DFT results

Formula; Space group; Case; Functional; Result; experiment
monoclinic Cd3Sn3S4Se2; C2/m; -; HSE06; "lattice constant a 17.65 Å; lattice constant b 4.060 Å; lattice constant c 8.062 Å; density 5.764 g/cm³; mean distance to the nearest neighbour 2.740 Å; β of the conventional cell 102.3 °"; -
rhombohedral SrB2S4; R-3; -; r²SCAN; "lattice constant a 8.685 Å; lattice constant c 21.78 Å; density 2.494 g/cm³; mean distance to the nearest neighbour 1.985 Å; shortest distance from Sr to another atom 3.039 Å"; a = 8.605, c = 21.542 Å (diffraction)
monoclinic Cr2W5; C2/m; +1.2% biaxial strain in the (010) plane; r²SCAN; "lattice constant a 9.864 Å; lattice constant b 3.067 Å; lattice constant c 6.999 Å; density 16.22 g/cm³; mean distance to the nearest neighbour 2.662 Å; shortest distance from W to its first shell of neighbours 2.647 Å"; -
monoclinic Zr2NiGeSi; C2/m; -; r²SCAN; "lattice constant a 9.883 Å; lattice constant b 3.906 Å; lattice constant c 9.618 Å; density 6.928 g/cm³; mean distance to the nearest neighbour 2.499 Å; β of the conventional cell 118.0 °"; -